CrPt9Sn2 (P4/mmm) was studied in DFT (r2SCAN), where its volume per atom equals 16 A^3/atom.
orthorhombic BaAgK₂Br₅ (#36) was studied in r²SCAN+rVV10, where its volume per atom equals 33 A^3/atom.
monoclinic BiNd₂Rb₃Se₆ (#12) was studied in r²SCAN+rVV10, where its volume per atom equals 32 A^3/atom.
Within DFT (r2SCAN), tetragonal Rh₃Mg₅ (#139) is found to have a volume per atom of 16 A^3/atom.
Within DFT (r2SCAN), monoclinic Cr₂GaCsO₈ (#12) is found to have a volume per atom of 17 A^3/atom.
hexagonal Cr₅Y₁₂C₁₅ (#189) was studied in DFT (r2SCAN), where its volume per atom equals 15 A^3/atom.
Within DFT (r2SCAN), La8MgAl7O24 (Pm-3m) is found to have a volume per atom of 11 A^3/atom.
monoclinic PdCu₂F₈ (#14) was studied in r²SCAN+U, where its volume per atom equals 12 A^3/atom.
monoclinic Cu₂RbF₄ (#15) was studied in r²SCAN+U, where its volume per atom equals 15 A^3/atom.
rhombohedral Sn₂₁O₂₀H₁₄Cl₁₆ (#155) was studied in DFT (r2SCAN), where its volume per atom equals 18 A^3/atom. As measured, Sn21O20H14Cl16 (R32) has a volume of 17.97 Å³/atom (diffraction).
Within r²SCAN+U+rVV10, monoclinic CuAg₃Cl₈ (#12) is found to have a volume per atom of 23 A^3/atom.
triclinic C₁₉H₁₆N₂O₂ (#2) was studied in r²SCAN+rVV10, where its volume per atom equals 9 A^3/atom.
trigonal NaRbSeO₃ (#164) was studied in DFT (r2SCAN), where its volume per atom equals 17 A^3/atom.
rhombohedral Ag₃Y₃TeS₈ (#166) was studied in DFT (r2SCAN), where its volume per atom equals 23 A^3/atom.
tetragonal Rh₂Y₅Te (#140) was studied in DFT (r2SCAN), where its volume per atom equals 25 A^3/atom.
CsTb5S8 (C2/m) was studied in r²SCAN+rVV10, where its volume per atom equals 27 A^3/atom.
triclinic CdH₄ (#1) was studied in r²SCAN+rVV10, where its volume per atom equals 13 A^3/atom.
monoclinic MoAmO₆ (#14) was studied in DFT (r2SCAN), where its volume per atom equals 17 A^3/atom.
Within DFT (r2SCAN), LaYBC2 (I4mm) is found to have a volume per atom of 16 A^3/atom.
orthorhombic ZnRu₂Y₂ (#71) was studied in DFT (r2SCAN), where its volume per atom equals 20 A^3/atom.
Within DFT (r2SCAN), orthorhombic Co₂NiRb₂S₄ (#69) is found to have a volume per atom of 22 A^3/atom.
cubic AmLiFr₂Cl₆ (#225) was studied in r²SCAN+rVV10, where its volume per atom equals 30 A^3/atom.
tetragonal Al₉Cu₂Y (#141) was studied in DFT (r2SCAN), where its volume per atom equals 16 A^3/atom.
trigonal AgLiCs₂F₆ (#164) was studied in DFT (r2SCAN), where its volume per atom equals 18 A^3/atom.
Within DFT (r2SCAN), trigonal Ru₂Ac₃LiO₉ (#164) is found to have a volume per atom of 13 A^3/atom.
Within DFT (r2SCAN), orthorhombic Sc₃P₂S (#71) is found to have a volume per atom of 18 A^3/atom.
Within DFT (r2SCAN), monoclinic Rh₅Ni₅Co₂ (#12) is found to have a volume per atom of 12 A^3/atom.
Within DFT (r2SCAN), orthorhombic Cu₄YCa (#44) is found to have a volume per atom of 18 A^3/atom.
Au2SeBr3 (P-1) was studied in r²SCAN+rVV10, where its volume per atom equals 28 A^3/atom.
tetragonal ordered Ni₃Sn₀.₅Si₀.₅ (#123) was studied in DFT (r2SCAN), where its volume per atom equals 11 A^3/atom.
tetragonal Rh₂SrSi₂ (#139) was studied in DFT (r2SCAN), where its volume per atom equals 18 A^3/atom.
Within r²SCAN+U, monoclinic Mn₃ZnO₆ (#14) is found to have a volume per atom of 10 A^3/atom.